Simulation summary

rhombohedral KNbSe3 in R3m by DFT-PBE → volume 28 Å³ per atom
trigonal AlBP2 in P3m1 by rVV10 → volume 15 Å³ per atom
Ti2SiGeO8 in Immm by rigid-ion Morse (force field) → volume 10 Å³ per atom
rhombohedral Ga5AlP2As4 in R3, under an applied pressure of 2 GPa by GFN1-xTB (tight binding) → volume 22 Å³ per atom
rhombohedral CdZn4Se3Te2 in R3m by Stillinger-Weber (force field) → volume 26 Å³ per atom
tetragonal sodium bismuth sulfide (NaBiS2) in P4/mmm, under an applied pressure of 1 GPa by SevenNet-l3i5 (machine-learned potential) → volume 23 Å³ per atom
α-titanium in P63/mmc by DFT-PBEsol → volume 17 Å³ per atom [experimental value: volume 17.66 Å³/atom (diffraction)]
Pt2PdNiSi4 in Pm, +2% biaxial strain in the (100) plane by DFT-PBEsol → volume 14 Å³ per atom
trigonal Na6S5O in P31m by DFT-PBEsol → volume 21 Å³ per atom
trigonal FeNiTe2 in P-3m1, (10-10) in-plane biaxial strain of -4.5% by DFT (LDA) → volume 16 Å³ per atom
tetragonal CoGa2 in P4/mmm by DFT-PBE → volume 15 Å³ per atom
RbLiClBr in R3m by r2SCAN+D4 → volume 27 Å³ per atom